orthorhombic MgHfO3 (magnesium hafnium oxide) (space group Pnma, orthorhombic) by DFT-PBEsol → V/N 11.1 Å3/atom
rhombohedral CaLa2CrO6 (calcium lanthanum chromium oxide) (space group R-3, rhombohedral) by PBEsol+U → DOS within ~0.2 eV of E_F 0.482 states/eV per atom, spin polarisation in the vicinity of the Fermi level 100 %, largest single-site spin moment (m_max) 2.295 Bohr magnetons
diaspore-type HGaO2, +1.5% uniaxial strain along [010] by HSE06@PBE → theoretical smallest valence-to-conduction band gap at the same k-point 5.242 eV; vs experiment: HGaO2 (Pnma): band gap = 5.27 eV (film)
L21 MnRh2Ge by DFT-PBEsol → softest optical mode frequency at q = 0 (negative if unstable) 164.2 cm-1
tetragonal ordered Hf0.5Ti0.5Sn0.5Si0.5O4 (space group I-4m2, tetragonal), at 16 GPa by DFT-PBEsol (remark: doubtful) → electron effective mass m* 1.92 mₑ
MnFeO3 (space group R3c), at 3 GPa by DFT-PBE → magnetic moment per atom 1.48 Bohr magnetons per atom
monoclinic ZrPtSe4 (zirconium platinum selenide) (space group P2/m, monoclinic), at 3 GPa by PET-OMAD-S+D3(BJ) (machine-learned potential) → V/N 19.5 Å3/atom
orthorhombic MnFeCoNi5 intermetallic (space group Pmm2, orthorhombic), +0.5% biaxial strain in the (001) plane by MEAM (force field) → V/N 11.3 Å3/atom
monoclinic ordered Sb2Se0.5Te2.5 (space group Cm, monoclinic) by r2SCAN+rVV10 → theoretical smallest valence-to-conduction band gap at the same k-point 0.415 eV
ScAlO3 (space group R3c), +0.8% biaxial strain in the (0001) plane by DFT (LDA) → lattice constant a 5.065 Å, cell length c 12.93 Å, crystallographic density D_x 4.159 g/cc, mean NN distance 1.905 Å, shortest O nearest-neighbour distance 1.870 Å, distance from O to its farthest first-shell neighbor 2.180 Å; vs experiment: unstrained ScAlO3 (perovskite, Pnma): density = 4.28 g/cm³
tetragonal Sr2HfSnO6 (strontium hafnium tin oxide) (space group P4/mmm, tetragonal), at 2.5 GPa by rSCAN → theoretical energy gap 4.56 eV
In2GaAlS6 (space group P-6m2) by DFT-r2SCAN → theoretical smallest valence-to-conduction band gap at the same k-point 0.846 eV